Computed values

Cu3Nb (P4/nmm) / DFT-HSE06 / cell volume per atom: 13.5 Å^3/atom
Bi3InSe6 (R3m) / rVV10 / cell volume per atom: 29.0 Å^3/atom
Pt3MnO6 (Cmmm) / r²SCAN+rVV10 (remark: not the ground state) / cell volume per atom: 11.3 Å^3/atom
Cd2Mg2KP3 (R-3m) / DFT-r2SCAN / cell volume per atom: 23.8 Å^3/atom
NbTaY2Si2 (P-4m2) / DFT-r2SCAN / cell volume per atom: 20.7 Å^3/atom
cinnabar-type mercury selenide (P3221), +1.5% (11-20) biaxial strain / rVV10 / cell volume per atom: 28.1 Å^3/atom [measured: unstrained HgSe (F-43m): volume 28.07 Å³/atom (diffraction)]
Pb4KCs3O6 (R3) / DFT-PBEsol / cell volume per atom: 25.3 Å^3/atom
ordered MoGe0.5Si1.5 (P4/nmm) / DFT-r2SCAN / cell volume per atom: 13.8 Å^3/atom
Al2In2PSb3 (P-4m2) / PET-OMAD-S (machine-learned potential) / cell volume per atom: 29.4 Å^3/atom
Pd3Al (R-3m) / DFT-r2SCAN / cell volume per atom: 14.5 Å^3/atom
Ga2InN3 (Imm2), -1% (100) biaxial strain / PET-MAD-S 1.6 (machine-learned potential) / cell volume per atom: 12.5 Å^3/atom
CuMgKSe2 (P2/c) / DFT (LDA) / cell volume per atom: 24.0 Å^3/atom
CsAuCdTe2 (Cmme) / DFT-PBEsol / cell volume per atom: 35.3 Å^3/atom
MgLa2GeO6 (R-3) / DFT-r2SCAN / cell volume per atom: 11.7 Å^3/atom
GaBNP (P3m1) / DFT-PBEsol / cell volume per atom: 11.7 Å^3/atom
Al3PtTa2 (P63/mmc) / rev-vdW-DF2 / cell volume per atom: 15.5 Å^3/atom
Ag2Au3 (C2/m), under 2 GPa pressure / DFT-PBEsol / cell volume per atom: 16.6 Å^3/atom
Ru2LuGeSi (Fmm2) / AM05 / cell volume per atom: 16.5 Å^3/atom
ZrHfY4N6 (C2/m) / DFT-r2SCAN / cell volume per atom: 13.5 Å^3/atom
Cu3Ag2KP2 (R-3m) / r²SCAN+rVV10 / cell volume per atom: 18.1 Å^3/atom
Cu3Au (I4/mmm) / DFT-PBEsol / cell volume per atom: 12.8 Å^3/atom [measured: Cu3Au (Pm-3m): volume 13.08 Å³/atom (diffraction)]
PtZnCaGe2 (I-4m2) / PET-OMAD-S (machine-learned potential) / cell volume per atom: 18.2 Å^3/atom
ordered Si0.5Ge0.5 (R3), under 2.5 GPa pressure / MACE-MPA-0 (machine-learned potential) / cell volume per atom: 19.2 Å^3/atom
ordered Ga0.8Al0.2N (I-4) / PET-OMAD-S (machine-learned potential) / cell volume per atom: 11.2 Å^3/atom
MoMg3N4 (Pmn21) / HISS+SOC / cell volume per atom: 12.6 Å^3/atom
MgAg2Zn (P4/mmm) / DFT-r2SCAN / cell volume per atom: 16.6 Å^3/atom [measured: MgAg2Zn (Fm-3m): volume 16.78 Å³/atom (diffraction)]
Cd2AgCuBa2S5 (Cm) / HISS / cell volume per atom: 23.9 Å^3/atom
Al3InSb2As2 (Amm2) / DFT-HSE06 / cell volume per atom: 27.3 Å^3/atom
NiAl5 (P4/mmm) / EAM (force field) / cell volume per atom: 15.8 Å^3/atom
Zn2TaSi (P4/mmm) / vdW-DF2 (remark: doubtful: it relaxed to a cell whose proportions differ from the given one's by over 8%) / cell volume per atom: 16.4 Å^3/atom
CrB-type YSi (Cmcm), +0.8% uniaxial strain along [100] / DFT (LDA) / cell volume per atom: 20.7 Å^3/atom
BiSn3Cd2Au4Sb2 (I-42m) / MS1 / cell volume per atom: 24.6 Å^3/atom